Calculated properties

Q: What does PBEsol give for Ti₃HfCN₃ in Amm2?
A: The mass density is 7.792 g/cc, the mean nearest-neighbor separation is 2.132 Å, the cell length a is 3.047 Å, the cell length b is 6.092 Å, the cell parameter along the c axis is 8.636 Å and the average of the 6 shortest interatomic distances from the Ti site is 2.145 Å.

Q: What does PBE give for Zn₂Cu₃Ni₆Nd in P6₃/mmc?
A: The formation energy is -0.13 eV atom⁻¹.

Task: estimate the WC result for TaNSe in P2₁/c.
Answer: electronic DOS in a window of about ±0.4 eV centered on the Fermi energy 0.153 states/eV per atom

Q: What does PBE give for ordered Sn₀.₂₅Si₀.₂₅Ge₀.₅ in R3m?
A: The formation energy is 0.09 eV atom⁻¹.

Q: What does r2SCAN give for Co₈MoNb₃ in P4̄m2 (under an applied pressure of 6 GPa) (remark: doubtful: a missing or small moment may come from starting with too little spin, or none)?
A: The electronic DOS in a window of about ±0.4 eV centered on the Fermi energy is 1.459 states/eV per atom.

Task: estimate the PBEsol result for ordered Ge₁.₅Si₁.₅N₄ in R3̄m.
Answer: bulk elastic modulus 272 GPa

Task: estimate the PBE result for FeCo₂Si in Fm3̄m.
Answer: mean Fermi speed 2.859 10⁵ m/s, maximum local spin moment 2.767 Bohr magnetons, directionally averaged bare plasma frequency 6.136 eV and ρ × λ (directional average) 8.447 10⁻¹⁶ Ω m²
When it is measured, the ordered moment is 2.6 μB (L2_1 full Heusler, for Fe, 300 K, XMCD at L2).

Task: estimate the r²SCAN+rVV10 result for YNi in Pm-3m (remark: doubtful: it includes the strain energy of another functional's geometry).
Answer: total-energy difference E − E_Pnma 55.62 meV/atom

Task: estimate the PBE result for zinc-blende Si₀.₅Ge₀.₅ in F4̄3m.
Answer: mean atomic volume 22.1 Å3/atom

Q: What does PBEsol give for VTiBa₂S₆ in P3̄m1 (-0.75% strain applied along the [112̄0] axis)?
A: The cell length a is 6.663 Å, the cell parameter along the c axis is 5.579 Å, the mass density is 4.403 g/cc, the mean nearest-neighbor separation is 2.556 Å, the distance from barium to the closest atom in its first coordination shell is 3.306 Å and the distance from Ba to its farthest first-shell neighbor is 3.432 Å.

Task: estimate the PET-MAD-S 1.6 (machine-learned potential) result for NbW2 in I4/mmm (+0.8% biaxial strain in the (001) plane).
Answer: lowest optical phonon frequency at Γ (imaginary shown as negative) 135.6 1/cm

Q: What does PBE+D3(BJ) give for InS in C2/m (under an applied pressure of 1.5 GPa) (remark: doubtful: a label or description may not fit the structure that was computed)?
A: The cell length a is 11.77 Å, the cell length b is 3.930 Å and the cell parameter along the c axis is 3.930 Å.